ScBr2Cl (P1) by HLE17 => calculated electronic band gap 3.10 eV
BaSrBiI (R3m) by PBEsol => orientationally averaged effective hole mass (harmonic average) 0.421 m_0
B2 PdCu by vdW-DF3-opt2 => density of states N(E) averaged over approximately EF ± 0.2 eV 0.969 states/eV per atom, Fermi-surface average of vF 3.132 10⁵ m/s
Sr2Mn2OTe2F2 (I4/mmm) by r2SCAN (remark: doubtful) => orientationally averaged effective hole mass (harmonic average) 0.942 m_0
MgVO2 (C2/m), +1% [100] uniaxial strain by r2SCAN => calculated electronic band gap 1.58 eV
K2SeO3 (P-3m1) by LDA => electron effective mass m* 1.33 m_0
Ta2Al (I4/mmm) by PBEsol => atomic volume 17.0 A^3/atom
In3Ga2P2Sb3 (R3m), +1% uniaxial strain along [0001], other dimensions held by SevenNet-l3i5 (machine-learned potential) => E_strain 0.669 meV atom⁻¹, applied uniaxial stress (σ > 0 for tension) 0.719 GPa
K3TaTe4 (I-43m) by PBEsol => orientationally averaged effective hole mass (harmonic average) 0.635 m_0, single-crystal elastic constant C11 28.45 GPa, single-crystal elastic constant C12 6.11 GPa, single-crystal elastic constant C44 -1.67 GPa
HfAgIn (P63/mmc) by HSE06 => calculated electronic band gap 0.00 eV
InGa6As5Sb2 (Imm2), +2% equibiaxial strain in (001), other strain components zero by LDA => calculated electronic band gap 0.00 eV
La2Ni3Ge (P-6m2), +1% biaxial strain in the (0001) plane, other dimensions held by HSE06 => calculated electronic band gap 0.00 eV
Ti2NiAg (Fm-3m) by r2SCAN => density of states N(E) averaged over approximately EF ± 0.2 eV 1.632 states/eV per atom, Fermi-surface average of vF 2.305 10⁵ m/s
V5Ga (Cmmm) by r2SCAN+rVV10 => formation enthalpy -0.16 eV per atom
In3TiRh4 (P4/mmm) by PBEsol (remark: without LO-TO splitting) => top zone-centre optical mode 236 1/cm
BaSnF6 (barium hexafluorostannate) (R-3m) by PBEsol => formation enthalpy -3.10 eV per atom
HfWGa (Imma) by WC => density of states N(E) averaged over approximately EF ± 0.2 eV 0.655 states/eV per atom
V3Re (Fm-3m) by PET-MAD-S 1.6 (machine-learned potential) => atomic volume 13.6 A^3/atom
scheelite lutetium niobate by BEEF-vdW => formation enthalpy -3.21 eV per atom
WNi2 (Immm), at the lattice parameters of WPt2 by SevenNet-0 (machine-learned potential) => lowest zone-center optical phonon frequency (negative if imaginary) 36.97 1/cm
TiWP2 (P-3m1) by SOGGA => density of states N(E) averaged over approximately EF ± 0.2 eV 0.388 states/eV per atom, Fermi-surface average of vF 3.257 10⁵ m/s
VRh3Ga2 (P4/mmm) by HSEsol => atomic volume 13.1 A^3/atom
Ba4Te3Se (Pm-3m) by r2SCAN => mass density 4.956 g/cm³, mean nearest-neighbor separation 3.485 Å, lattice constant a 6.971 Å, mean Se-site bond distance (CN = 6) 3.485 Å
rutile lead dioxide, -1.5% [100] uniaxial strain by SOGGA (remark: doubtful: the cells may differ in a second way, such as a distortion that only some of them made, so their differences needn't come from the stated change) => lowest zone-center optical phonon frequency (negative if imaginary) 73.89 1/cm
V2CN (P3m1) by HSE06 => atomic volume 8.6 A^3/atom
PtNi2Co3 (P4/mmm) by PET-OMat-S (machine-learned potential) => atomic volume 11.8 A^3/atom
PtB2 (platinum diboride) (Pmmn) by LDA => density of states N(E) averaged over approximately EF ± 0.2 eV 0.305 states/eV per atom
CaYB2O6 (R-3) by HSE06 (remark: without LO-TO splitting) => top zone-centre optical mode 1259 1/cm
SiC (P42/mnm) by GFN1-xTB (tight binding) => lowest zone-center optical phonon frequency (negative if imaginary) 137.3 1/cm
W2N (ditungsten nitride) (P63/mmc), +1.6% equibiaxial strain in (0001), other strain components zero by HSE06 => density of states N(E) averaged over approximately EF ± 0.2 eV 0.438 states/eV per atom, E_strain 17.43 meV atom⁻¹, ⟨σ∥⟩ (tension positive) 13.91 GPa
In2Al5P3As4 (R3m) by HSE06 => calculated smallest valence-to-conduction band gap at the same k-point 1.797 eV
wurtzite gallium phosphide, -0.8% [11-20] uniaxial strain by GFN1-xTB (tight binding) => atomic volume 22.4 A^3/atom [experimental value: unstrained GaP (F-43m): volume = 20.24 Å³/atom (diffraction)]